DFT results

Formula	Space group	Case	Functional	Remark	Result	experiment
LiAg2SbSe4	I-4	-	PET-MAD-S 1.6 (machine-learned potential)	-	B$_{0}$ 37 GPa	-
Sr$_{2}$UCoO$_{6}$	Fm-3m	-	r2SCAN meta-GGA	-	volume 13.7 Å³ per atom	-
NaGaGeO4	I-4	-	PBEsol+D3(BJ)	doubtful: it relaxed to a cell whose proportions differ from the given one's by over 8%	Debye temperature Θ$_{D}$ from the average sound velocity 329.9 K	-
Cu$_{2}$C$_{3}$S$_{3}$	P-1	under 9 GPa	SOGGA	-	calculated band gap 0.00 eV	-
SnMgSSe	-	sheet, +0.75% in-plane biaxial strain	r2SCAN meta-GGA	without LO-TO splitting	maximum zone-center phonon frequency (no LO-TO splitting) 433 cm^-1	-
Sb2SeTe2	R3m	-	r2SCAN+rVV10	-	volume 30.9 Å³ per atom	Sb2SeTe2 (R-3m): volume 30.32 Å³/atom (302 K, diffraction)
CsRbCa$_{2}$P$_{2}$	P4mm	-	WC	-	calculated E$_{g}$^dir 1.723 eV	-
As2Sb2Se3Te3	Pm	-	MACE-MPA-0 (machine-learned potential)	doubtful: it relaxed to a cell whose proportions differ from the given one's by over 8%	volume 30.5 Å³ per atom	-